Calculated properties

When La4N2Se3 (space group Pnma, #62) is calculated with r²SCAN+rVV10, the average volume per atom is 25.1 Å3/atom.
When Li(NH3)2Cl (space group C2/c) is calculated with r²SCAN+rVV10, the average volume per atom is 10.4 Å3/atom.
When CsHg3Cl7 (cesium mercury chloride) (space group C2/m, #12) is calculated with r²SCAN+rVV10, the average volume per atom is 27.7 Å3/atom.
When MnAu3Te4 (manganese gold telluride) (space group P-43m, #215) is calculated with r²SCAN+rVV10, the average volume per atom is 26.5 Å3/atom.
When Co2Ta9Se6 (cobalt tantalum selenide) (space group P-62m, #189) is calculated with DFT (r2SCAN), the average volume per atom is 19.0 Å3/atom.
When intermetallic CoRu2Ir9 (space group P4/mmm, #123) is calculated with DFT (r2SCAN), the average volume per atom is 13.9 Å3/atom.
We ran r²SCAN+U on Li4CrMoO6 (lithium chromium molybdenum oxide) (space group C2, #5) and found that its average volume per atom is 8.9 Å3/atom.
We ran r²SCAN+rVV10 on HfRb2Br2Cl4 (space group I4/mmm, #139) and found that its average volume per atom is 29.7 Å3/atom.
We ran DFT (r2SCAN) on Na4OsO5 (sodium osmium oxide) (space group I4, #79) and found that its average volume per atom is 12.1 Å3/atom.
When LaPt2Sb2 (lanthanum platinum antimonide) (space group P4/nmm, #129) is calculated with DFT (r2SCAN), the average volume per atom is 23.0 Å3/atom.
When CsNdP4O12 (space group P21) is calculated with DFT (r2SCAN), the average volume per atom is 16.0 Å3/atom. Measurements on CsNdP4O12 (P21/c) find a volume of 14.13 Å³/atom (diffraction).
We ran r²SCAN+rVV10 on ordered HgI0.5Br1.5 (space group Pmm2, #25) and found that its average volume per atom is 34.3 Å3/atom.
We ran DFT (r2SCAN) on CdPd2F6 (space group P-1) and found that its average volume per atom is 15.6 Å3/atom.
We ran DFT (r2SCAN) on intermetallic Co2RhIr2 (space group Cmmm, #65) and found that its average volume per atom is 12.9 Å3/atom.
When ScHfTi2N4 (scandium hafnium titanium nitride) (space group P2/m, #10) is calculated with DFT (r2SCAN), the average volume per atom is 10.4 Å3/atom.
We ran r²SCAN+rVV10 on KLi2CeSb2 (space group P-3m1) and found that its average volume per atom is 28.4 Å3/atom.